[DFT (PBEsol)] Ba₃In₂Zn in No. 123: ΔHf = -0.32 eV/atom
[TPSS] L12 Ni₃Co in No. 221: magnetic moment = 0.92 μB per atom; vs observed: Ni3Co (alloy, Fm-3m): saturation moment per atom = 0.9625 μB (magnetic induction)
[r2SCAN meta-GGA] BeCd₂ZnTe₄ in No. 160: mass per unit volume = 5.539 g/cm^3, average nearest-neighbor distance = 2.645 Å, a = 4.388 Å, cell parameter along the c axis = 43.67 Å, average of the 4 shortest interatomic distances from the Be site = 2.579 Å
[r2SCAN meta-GGA] Al₂BAs₃ in No. 156, -0.5% uniaxial strain along [0001] (remark: without LO-TO splitting): maximum zone-center phonon frequency (no LO-TO splitting) = 640 cm⁻¹
[DFT (PBEsol)] BaRuRhP2 in I-4m2: electron-phonon resistivity at 300 K = 32.9 μΩ-cm
[PET-OMAD-S (machine-learned potential)] CaPdCuGa in No. 160: VRH shear modulus G = 25.05 GPa, polycrystalline Young's modulus (Hill) = 64.84 GPa, single-crystal elastic constant C11 = 134.8 GPa, single-crystal elastic constant C12 = 62.74 GPa, single-crystal elastic constant C13 = 22.65 GPa, single-crystal elastic constant C33 = 54.48 GPa
[HSE06 hybrid DFT] 8H-SiC: wavenumber of the lowest-lying optical phonon at the Brillouin zone centre (negative if imaginary) = 114.5 cm⁻¹
[DFT-LDA] ordered Si₀.₂₅Ge₀.₇₅C in No. 215: excess enthalpy over a mechanical mixture of F-43m SiC and F-43m GeC = 4.245 meV atom⁻¹
[Hartree-Fock] HfSe in No. 109: volume per atom = 20.8 Å³/atom
[vdW-DF3-opt1] Rb₄Au₄Se₂TeS in No. 44: me* = 0.38 mₑ
[SG4] CsRbLi₂S₂ in No. 99: εs = 8.8
[HSE06 hybrid DFT] NbO in No. 129: wavenumber of the lowest-lying optical phonon at the Brillouin zone centre (negative if imaginary) = -206.7 cm⁻¹
[DFT (PBEsol)] Ca₄TeSBr₂ in No. 10: ΔHf = -1.69 eV/atom
[PBEsol+DMFT] NbNi in P21/m, on the lattice of MoNi: calculated E_gap = 0.00 eV
[AM05+U] RbMoSeO6 in P312: DOS within ~0.2 eV of EF = 0.194 states/eV per atom
[HSE12] HfTaSi in No. 69 (remark: doubtful: it includes the strain energy of another functional's geometry): energy per atom referenced to the P4/nmm structure = 1.04 meV atom⁻¹
[PET-MAD-S 1.6 (machine-learned potential)] RbBrF₂ in No. 166: volume per atom = 27.0 Å³/atom
[WC] HfTaN in No. 156: DOS within ~0.2 eV of EF = 0.228 states/eV per atom, mean Fermi speed = 4.551 10⁵ m/s
[PBEsol+DMFT] YTiB4 in Immm, on the lattice of YZrB4: calculated E_gap = 0.00 eV
[HSE06 hybrid DFT] ZnGa₂STe₂Se in No. 1, -0.8% biaxial strain in the (100) plane: calculated E_gap = 1.77 eV
[PET-OMAD-S+D3(BJ) (machine-learned potential)] BeZn₃S₄ in No. 156: VRH shear modulus G = 37.59 GPa, polycrystalline Young's modulus (Hill) = 98.36 GPa, single-crystal elastic constant C11 = 133.9 GPa, single-crystal elastic constant C12 = 62.75 GPa, single-crystal elastic constant C13 = 51.65 GPa, single-crystal elastic constant C33 = 171.8 GPa
[DFT (PBEsol)] ordered Sc₀.₆₂₅In₀.₃₇₅N in No. 47: ΔHf = -1.18 eV/atom
[DFT (PBEsol)] LiLuS2 in R-3m: εs = 17.3
[r2SCAN+rVV10] LaRu2As2 in I4/mmm: volume per atom = 18.8 Å³/atom
[HSE06 hybrid DFT] Mg3Hg3S4Se2 in P3m1: ΔHf = -0.90 eV/atom
[DFT (PBEsol)] Hg₂Zn₃S₂Te₃ in No. 160: wavenumber of the lowest-lying optical phonon at the Brillouin zone centre (negative if imaginary) = 18.35 cm⁻¹
[WC] Ca2Ag3La in P4/mmm (remark: doubtful: it includes the strain energy of another functional's geometry): ΔHf = -0.28 eV/atom
[GLLB-SC] HfTiSi2S8 in I-4m2: me* = 2.15 mₑ
[MACE-MPA-0+D3(BJ) (machine-learned potential)] Cu₂In₂SO₃ in No. 8 (remark: doubtful: the cells may differ in a second way, such as a distortion that only some of them made, so their differences needn't come from the stated change): bulk modulus B = 90 GPa
[DFT (PBEsol)] B2 BaTe, -0.5% biaxial strain in the (001) plane (remark: doubtful): εs = 28.4
[GFN1-xTB (tight binding)] ordered BeSe₀.₅Te₀.₅ in No. 122, +2.25% biaxial strain in the (100) plane: volume per atom = 19.7 Å³/atom
[r2SCAN+D3(BJ)] LiGaSSe in No. 8: mh* (harmonic average over directions) = 0.601 mₑ